{"compound": "orthorhombic ZrH4", "space_group": "No. 63", "method": "GGA-PBEsol", "volume per atom [A^3/atom]": 10}
{"compound": "tetragonal AlTaO4", "space_group": "No. 119", "method": "MACE-MPA-0 (machine-learned potential)", "volume per atom [A^3/atom]": 12, "experimental value": "AlTaO4 (C2/m): volume 11.73 Å³/atom (diffraction)"}
{"compound": "rhombohedral CdSnS2", "space_group": "No. 160", "system": "-0.75% uniaxial strain parallel to [1-100]", "method": "PET-OMAD-S+D3(BJ) (machine-learned potential)", "volume per atom [A^3/atom]": 25}
{"compound": "tetragonal SrPbTi2O6", "space_group": "No. 123", "system": "(001)-plane biaxial strain: -1%", "method": "r2SCAN meta-GGA", "volume per atom [A^3/atom]": 12}
{"compound": "Hf2GeSiO8", "space_group": "I-4", "system": "at 3 GPa", "method": "MACE-MPA-0 (machine-learned potential)", "volume per atom [A^3/atom]": 10}
{"compound": "tetragonal RbInS2", "space_group": "No. 122", "method": "GGA-PBEsol", "volume per atom [A^3/atom]": 30, "experimental value": "RbInS2 (C2/c): volume 29.33 Å³/atom (diffraction)"}
{"compound": "monoclinic GeO2", "space_group": "No. 9", "method": "MACE-MPA-0 (machine-learned potential)", "volume per atom [A^3/atom]": 17, "experimental value": "GeO2 (P42/mnm): volume 9.21 Å³/atom (diffraction)"}
{"compound": "triclinic Al5InAs3P3", "space_group": "No. 1", "system": "+2.4% uniaxial strain parallel to [100]", "method": "SevenNet-0+D3(BJ) (machine-learned potential)", "volume per atom [A^3/atom]": 22}
{"compound": "monoclinic Ga3AlB2N6", "space_group": "No. 8", "system": "pressurized to 5 GPa", "method": "r2SCAN meta-GGA", "volume per atom [A^3/atom]": 9}
{"compound": "rutile HfO2", "method": "WC", "volume per atom [A^3/atom]": 13, "experimental value": "HfO2 (P21/c): volume 11.53 Å³/atom (diffraction)"}
{"compound": "tetragonal SnBi2Te4", "space_group": "No. 119", "system": "pressurized to 1 GPa", "method": "GFN1-xTB (tight binding)", "volume per atom [A^3/atom]": 30}
{"compound": "hexagonal Sc2GaAlO6", "space_group": "No. 187", "system": "pressurized to 8 GPa", "method": "PET-OMAD-S (machine-learned potential)", "volume per atom [A^3/atom]": 10}
{"compound": "hexagonal Hf4AlN3", "space_group": "No. 194", "method": "GGA-PBE", "volume per atom [A^3/atom]": 14}
{"compound": "orthorhombic CTi2O6", "space_group": "No. 21", "method": "SevenNet-0 (machine-learned potential)", "volume per atom [A^3/atom]": 15}
{"compound": "monoclinic GaSn11", "space_group": "No. 8", "method": "GGA-PBEsol", "volume per atom [A^3/atom]": 26}
{"compound": "trigonal Al4TeSe2S", "space_group": "No. 156", "method": "DFT-LDA", "volume per atom [A^3/atom]": 24}
{"compound": "monoclinic HfW3Mo2N6", "space_group": "No. 12", "system": "(001)-plane biaxial strain: -1.2%", "method": "SevenNet-0 (machine-learned potential)", "volume per atom [A^3/atom]": 10}
{"compound": "monoclinic LaY5O9", "space_group": "No. 8", "system": "(001)-plane biaxial strain: +1.6%", "method": "PET-OMAD-S (machine-learned potential)", "volume per atom [A^3/atom]": 14}
{"compound": "cubic Mg", "space_group": "No. 229", "method": "SevenNet-0 (machine-learned potential)", "volume per atom [A^3/atom]": 23, "experimental value": "Mg (P63/mmc): volume 23.79 Å³/atom (diffraction)"}
{"compound": "cubic Na2CuScF6", "space_group": "No. 225", "method": "PET-MAD-S 1.6 (machine-learned potential)", "volume per atom [A^3/atom]": 14}
{"compound": "orthorhombic NaThCuS3", "space_group": "No. 63", "method": "SevenNet-0 (machine-learned potential)", "volume per atom [A^3/atom]": 23}
{"compound": "Ge2N2O", "space_group": "Cmc21", "system": "+0.8% biaxial strain in the (001) plane", "method": "GGA-PBEsol", "volume per atom [A^3/atom]": 14, "experimental value": "unstrained Ge2N2O (Cmc21): volume 13.68 Å³/atom (diffraction)"}
{"compound": "monoclinic Nb2Se3", "space_group": "No. 11", "system": "-1.2% uniaxial strain parallel to [100]", "method": "PET-OMAD-S (machine-learned potential)", "volume per atom [A^3/atom]": 20, "experimental value": "unstrained Nb2Se3 (P21/m): volume 20.02 Å³/atom (diffraction)"}
{"compound": "W3MoS8", "space_group": "Imm2", "system": "+1% biaxial strain in the (010) plane", "method": "PBE+D3(BJ)", "volume per atom [A^3/atom]": 18}